{"formula": "LaBN2", "sg": "P-6", "xc": "r2SCAN meta-GGA", "electronic permittivity": 5.74, "lowest optical vibration at Γ [cm⁻¹]": 38, "highest vibration at Γ, with the longitudinal shift [cm⁻¹]": 1305, "mean frequency of the polar vibrations [cm⁻¹]": 176}
{"formula": "Cd2SiO4", "sg": "Fddd", "xc": "r2SCAN meta-GGA", "electronic permittivity": 3.68, "lowest optical vibration at Γ [cm⁻¹]": 72, "highest vibration at Γ, with the longitudinal shift [cm⁻¹]": 971}
{"formula": "FeSeS", "sg": "Pmn21", "xc": "r2SCAN meta-GGA", "electronic permittivity": 16.91, "lowest optical vibration at Γ [cm⁻¹]": 167, "highest vibration at Γ, with the longitudinal shift [cm⁻¹]": 409, "mean frequency of the polar vibrations [cm⁻¹]": 313}
{"formula": "NaMgBN2", "sg": "I-4m2", "xc": "r2SCAN meta-GGA", "electronic permittivity": 3.27, "lowest optical vibration at Γ [cm⁻¹]": 76, "highest vibration at Γ, with the longitudinal shift [cm⁻¹]": 1876, "mean frequency of the polar vibrations [cm⁻¹]": 94}
{"formula": "PbI2", "sg": "Pnnm", "expt.": "PbI2 (P-3m1): electronic permittivity 7.2 (single crystal, in the basal plane, 300 K, spectroscopic ellipsometry)", "xc": "r2SCAN meta-GGA", "electronic permittivity": 6.00}
{"formula": "HgIF", "sg": "Pmmn", "xc": "r2SCAN meta-GGA", "electronic permittivity": 4.98}
{"formula": "AlSiCN", "sg": "P3m1", "xc": "r2SCAN meta-GGA", "electronic permittivity": 5.35}
{"formula": "Bi2SnS4", "sg": "R-3m", "xc": "r2SCAN meta-GGA", "electronic permittivity": 14.27}
{"formula": "Ba4Sb2O", "sg": "I4mm", "xc": "r2SCAN meta-GGA", "electronic permittivity": 7.85, "lowest optical vibration at Γ [cm⁻¹]": 51, "highest vibration at Γ, with the longitudinal shift [cm⁻¹]": 251, "mean frequency of the polar vibrations [cm⁻¹]": 82}
{"formula": "K2Be2TeS4", "sg": "Cccm", "xc": "r2SCAN meta-GGA", "electronic permittivity": 5.57}
{"formula": "dolomite-type SrSn(BO3)2", "xc": "r2SCAN meta-GGA", "electronic permittivity": 3.01, "lowest optical vibration at Γ [cm⁻¹]": 120, "highest vibration at Γ, with the longitudinal shift [cm⁻¹]": 1392}
{"formula": "Rb3BiBr6", "sg": "P42/m", "xc": "r2SCAN meta-GGA", "electronic permittivity": 3.37}